DFT results

With HSE06@PBE, we obtain for a (11-20)-oriented surface of ClLi4N (space group R-3m, rhombohedral) (3.6 Å film) an ionisation energy of 3.65 eV.
With DFT (PBE), we obtain for the (001) surface of PtPb4 (space group Ccce) (13.3 Å film) (remark: doubtful) a density of states N(E) averaged over approximately E_F ± 0.2 eV of 0.513 states/eV per atom.
In experiments on Ga2Se3 (Cc), the volume is 24.56 Å³/atom (diffraction). Calculations on Ga2Se3 (space group R-3c) with PET-OMAD-S (machine-learned potential) yield an atomic volume of 21.3 A^3/atom.
Calculations on a (10-11)-oriented surface of Ni2Pt (space group P-3m1, trigonal) (4.3 Å film) with DFT (PBE) yield a net spin moment of 0.60 μB/atom.
With DFT (PBE), we obtain for a neutral In vacancy (3-fold site) in In2AlNSb2 (space group P3m1) (24-atom cell, from the pure elements) (remark: doubtful: it includes the strain energy of another functional's geometry) an E_f of 1.10 eV.
With DFT (PBEsol), we obtain for oxygen-site nitrogen (NO) in a sheet of OTl2 (6.25% N) (remark: doubtful) a computed largest E_g near the Fermi energy of 0.309 eV.
With r2SCAN+rVV10, we obtain for a neutral tellurium vacancy (VTe) (next to 2 Ti and 1 Zr) in SnTe8Ti2Zr (space group P2/m, monoclinic) (24-atom cell) a density of states N(E) averaged over approximately E_F ± 0.4 eV of 0.367 states/eV per atom.
As measured, SnSSe (alloy, P-3m1) has a band gap of 1.59 eV (nanostructure, diffuse reflectance). With revPBE+D3(BJ), we obtain for a sheet of Janus SnSSe (space group P3m1) (3 layers) a computed bandgap of 0.65 eV.
In the lab, CoSi (P213) shows a work function of 4.87 eV (polycrystal). With revPBE, we obtain for a (001)-oriented surface of B20 CoSi (11.1 Å film) a WF of 4.40 eV.
As measured, GaO4Ta (P2/c) has a band gap of 4.61 eV (powder, diffuse reflectance). With r2SCAN+D3(BJ)+SOC, we obtain for GaO4Ta (space group I41/amd, tetragonal) a computed bandgap of 4.17 eV.
Measurements on BiIS (Pnma) find an ionisation energy of 6.1 eV (approximate, BiOI contamination on sample surface). Calculations on a (010)-oriented surface of demicheleite-(I) (BiIS) (8.3 Å film) with HSE06@PBE yield an ionisation energy of 6.60 eV.
Calculations on sulfur-site arsenic (AsS) (next to 3 Ta) in MoS4Ta (space group P-6m2, hexagonal) (1 in 16) with SevenNet-0 (machine-learned potential) (remark: doubtful: it includes the strain energy of another functional's geometry) yield a substitutional energy of 1.41 eV.
With SevenNet-l3i5 (machine-learned potential), we obtain for a neutral Cd vacancy in ScCdInO4 (space group R3m) (49-atom cell, from the pure elements) an E_f of 3.66 eV.
With SevenNet-0 (machine-learned potential), we obtain for Al2BInP3Sb (space group Pmm2, orthorhombic) an atomic volume of 21.3 A^3/atom.
Calculations on a (010)-oriented surface of GeO4Sn (space group P21212, orthorhombic) (10.2 Å film) with PBE+D3(BJ) (remark: doubtful: it includes the strain energy of another functional's geometry) yield a surface energy per unit area of 1.63 J/m^2.
When the (110) surface of GaP (F-43m) is measured, the electron affinity is 3.45 eV (single crystal, (110) face, cleaved surface, approximate preliminary value, photoemission). Calculations on the (110) surface of zinc-blende GaP (space group F-43m) (21.1 Å film) with DFT (r2SCAN) yield a conduction band minimum below the vacuum level of 4.24 eV.
Calculations on the (001) surface of anatase HfO2 (space group I41/amd) (13.1 Å film) with RPBE (remark: doubtful: it includes the strain energy of another functional's geometry) yield a surface energy per unit area of 0.98 J/m^2.
Calculations on sodium-site magnesium (MgNa) in Na2OSb2Ti2 (space group I4/mmm, tetragonal) (25% Mg) with DFT (PBEsol) yield a density of states N(E) averaged over approximately E_F ± 0.4 eV of 0.511 states/eV per atom.
With DFT (LDA), we obtain for a two-dimensional crystal of BiSbSnTe4 (space group R3m, rhombohedral) (1 layer) (remark: doubtful: it includes the strain energy of another functional's geometry) a formation energy of -0.16 eV per atom.
With rev-vdW-DF2, we obtain for a (11-20)-oriented surface of Al3As2P (space group P3m1, trigonal) (9.9 Å film) an ionisation energy of 5.59 eV.
Calculations on a (100)-oriented surface of Au3K2 (space group Immm, orthorhombic) (9.7 Å film) with DFT (PBEsol) yield a surface energy per unit area of 0.45 J/m^2.
Calculations on a (100)-oriented surface of O4SiTi (space group Cmmm, orthorhombic) (9.4 Å film) with PBEsol+U (remark: doubtful: it includes the strain energy of another functional's geometry) yield a surface energy per unit area of 1.05 J/m^2.
With DFT (PBEsol), we obtain for Al3As5GaIn2Sb (space group Cm, monoclinic) an average electron effective mass of 0.05 m_0.
Calculations on aluminum-site germanium (GeAl) in AlB4GaN6 (space group P3m1, trigonal) (1 in 4) with DFT (PBE) yield a cell length a of 2.761 Å, a length of lattice vector c of 13.99 Å, an average distance from the dopant site to its 4 nearest neighbors of 1.922 Å and a ΔV/V (per-atom volumes) of 0.720 %.
With DFT (PBEsol), we obtain for a (001)-oriented surface of B20 MnSi (space group P213, cubic) (4.5 Å film) a density of states N(E) averaged over approximately E_F ± 0.2 eV of 0.643 states/eV per atom, a spin polarisation of the electronic states near the Fermi level of -25.53 % and a maximum atom-resolved spin moment of 2.739 μB.
With DFT (PBEsol), we obtain for CoNi6PtSi8 (space group Pm, monoclinic) a density of states N(E) averaged over approximately E_F ± 0.4 eV of 0.275 states/eV per atom and an enthalpy of mixing ΔH_mix from the Pm end members PtNi3Si4 and CoNi3Si4 of -5.050 meV/atom.
Calculations on a neutral native nitrogen interstitial (N_i) in Mo7N8W (space group Pmm2, orthorhombic) (32-atom cell) with DFT (PBEsol) yield a density of states N(E) averaged over approximately E_F ± 0.4 eV of 0.373 states/eV per atom.
Calculations on Be2NbSi2Y (space group P-3m1, trigonal) with DFT (r2SCAN) yield an atomic volume of 14.9 A^3/atom.
Calculations on Cl substituting for Se (3-fold site) in a sheet of Bi3Se4 (1 in 16) with DFT (LDA) yield a density of states N(E) averaged over approximately E_F ± 0.4 eV of 0.366 states/eV per atom.
Measurements on Hf (P63/mmc) find a work function of 3.9 eV (commercially pure, 0.2-3% Zr). With DFT (PBE), we obtain for a (10-10)-oriented surface of hcp Hf (space group P63/mmc, hexagonal) (13.9 Å film) a WF of 3.91 eV.
Calculations on Rh substituting for Fe in FeAs2 (space group Pnnm) (1 in 8) with DFT (PBEsol) (remark: doubtful: the moment doesn't fit the electron count, so bands are partly filled on this k-mesh) yield a net spin magnetization integrated over the cell of 0.854 μB and a maximum atom-resolved spin moment of 0.291 μB.
Calculations on hcp Ir (space group P63/mmc) with rSCAN (remark: doubtful) yield a Fermi velocity averaged over the Fermi surface of 5.385 10⁵ m/s.